Computed values

compound & symmetry & case & theory & remark & result & measured \\
\hline
Li2YScS4 & P2/m, no. 10 & - & r²SCAN & - & average nearest-neighbor distance around S (CN = 6) 2.678 Å & - \\
LaPtSbO6 & P312, no. 149 & - & DFT-LDA & - & calculated band gap 2.5 eV & - \\
In4NP2Bi & Pmm2, no. 25 & - & PET-OMAD-S (machine-learned potential) & - & bulk elastic modulus 64 GPa & - \\
C2BiSbO6 & R3m & - & sX-LDA & - & calculated band gap 2.1 eV & - \\
ZnScGaS3Te & P1 & - & r²SCAN & - & directionally averaged hole effective mass (harmonic mean) 1.598 m₀; highest phonon frequency at q = 0 for the cell used in the calculation 354.0 cm^-1 & - \\
TiS & P-6m2 & - & r²SCAN & - & lowest optical phonon frequency at Γ (imaginary shown as negative) 322.8 cm^-1 & - \\
SrRu2SiP & I4mm & - & mBEEF & - & average volume per atom 18 Å³/atom & - \\
Ca4La3YZn4 & Cm, no. 8 & - & DFT-LDA & doubtful: it includes the strain energy of another functional's geometry & enthalpy of formation -0.1 eV atom⁻¹ & - \\
InCu4Sn & F-43m, no. 216 & - & HSEsol & - & lowest optical phonon frequency at Γ (imaginary shown as negative) 63.08 cm^-1 & - \\
W2AlC & P6_3/mmc, no. 194 & - & r²SCAN & - & average volume per atom 13 Å³/atom & - \\
TaCu2 & I4/mmm, no. 139 & - & PET-OMat-S (machine-learned potential) & - & average volume per atom 14 Å³/atom & - \\
Cs2GeF2Cl4 & I4/mmm & - & SevenNet-l3i5 (machine-learned potential) & - & average volume per atom 30 Å³/atom & - \\
TiO2 & I4/mmm, no. 139 & - & r²SCAN & - & average volume per atom 25 Å³/atom & TiO2 (P42/mnm): volume 10.38 Å³/atom (diffraction) \\
TiCoGe & P-62m, no. 189 & (0001)-plane biaxial strain: +3.6%, cell clamped out of plane & PBEsol+DMFT & - & largest lasting magnetic moment of any d shell in the paramagnetic regime 0.353 μB; largest equal-time local magnetic moment of any d shell 1.620 μB; mass enhancement factor 1.494 & - \\
PbMg2ZnSeTe3 & Amm2, no. 38 & - & PET-MAD-S 1.6 (machine-learned potential) & - & Voigt–Reuss–Hill shear modulus 21.53 GPa; modulus of elasticity (Hill average) 55.23 GPa; νH 0.283; longitudinal acoustic velocity (polycrystalline average) 3.434 km/s; polycrystalline shear wave velocity 1.890 km/s; Debye temperature (elastic) 209.2 K & - \\
Sn2ZrS3Se3 & P3m1, no. 156 & pressurized to 2 GPa & r2SCAN+D3(BJ) & without LO-TO splitting & highest phonon wavenumber at q = 0 (without LO–TO splitting) 348 cm^-1 & - \\
SnSi5P6 & Cm & - & GGA-PBEsol & - & calculated band gap 0.2 eV & - \\
A15 Ta3Au & - & (001) biaxial strain, ε = +1% & MACE-MPA-0 (machine-learned potential) & without LO-TO splitting & highest phonon wavenumber at q = 0 (without LO–TO splitting) 89 cm^-1 & - \\
V2Mn & I4/mmm & - & r²SCAN & - & density 7.155 g/cm^3; average nearest-neighbour interatomic distance 2.474 Å; a-axis length 2.875 Å; unit-cell edge length c 8.809 Å; mean V-site bond distance (CN = 14) 2.680 Å & - \\
CeCoGe3 & Fmm2 & - & r²SCAN & - & unit-cell edge length c 9.693 Å; density 7.773 g/cm^3; average nearest-neighbour interatomic distance 2.451 Å; average nearest-neighbor distance for germanium atoms 2.300 Å & - \\
Al5P3O3 & Pmm2, no. 25 & - & SevenNet-0 (machine-learned potential) & - & lowest optical phonon frequency at Γ (imaginary shown as negative) 86.97 cm^-1 & - \\
KInO2 & P6_3/mmc, no. 194 & (11-20) biaxial strain, ε = +2% & r²SCAN & - & lowest optical phonon frequency at Γ (imaginary shown as negative) 48.79 cm^-1; mean clamped-ion dielectric constant 3.606; polarization-averaged long-wavelength refractive index 1.899 & - \\
HfTaCd & P4/nmm, no. 129 & - & LAK & - & average DOS within approximately ±0.2 eV of the Fermi level 0.648 states/eV per atom & - \\
Zr2S3Se & Pm, no. 6 & - & HSE & - & calculated Eg^dir 1.654 eV; directionally averaged hole effective mass (harmonic mean) 0.730 m₀ & - \\
HfV2Rh9 & P-3m1, no. 164 & (0001) biaxial strain, ε = +1.6% & MACE-MPA-0 (machine-learned potential) & - & lowest optical phonon frequency at Γ (imaginary shown as negative) 76.80 cm^-1 & - \\
Cs2KRbSe2 & P-4m2, no. 115 & - & r²SCAN & without LO-TO splitting & highest phonon wavenumber at q = 0 (without LO–TO splitting) 107 cm^-1 & - \\
VClBr3 & Pmn2_1, no. 31 & pressurized to 3 GPa & sX-LDA & - & net magnetization 0.2 Bohr magnetons per atom & - \\
α-VIr & Cmmm, no. 65 & uniaxial strain ∥ [100]: -1% & PBEsol+SOC & doubtful: the average over energy may be far from the value at the Fermi level itself, and can even change the other way & average DOS within approximately ±0.2 eV of the Fermi level 0.677 states/eV per atom & - \\
MoFe2Ni & P4/mmm & at 2.5 GPa & LDA (VWN) & - & average DOS within approximately ±0.2 eV of the Fermi level 0.856 states/eV per atom; average Fermi velocity 2.736 10⁵ m/s; spin polarization P close to the Fermi level -33.55 %; maximum local spin moment 1.071 μB & - \\
Y3AgAl3Ge2 & P-62m, no. 189 & - & PET-MAD-S 1.6 (machine-learned potential) & without LO-TO splitting & highest phonon wavenumber at q = 0 (without LO–TO splitting) 274 cm^-1 & - \\
WNi4Cu & F-43m, no. 216 & - & WC & doubtful: it includes the strain energy of another functional's geometry & enthalpy of formation 0.0 eV atom⁻¹ & - \\
rock-salt NbC & - & (110) biaxial strain, ε = +2% & DFT-LDA & - & calculated band gap 0.0 eV & unstrained NbC (Fm-3m): band gap 0 eV (a metal, no gap) \\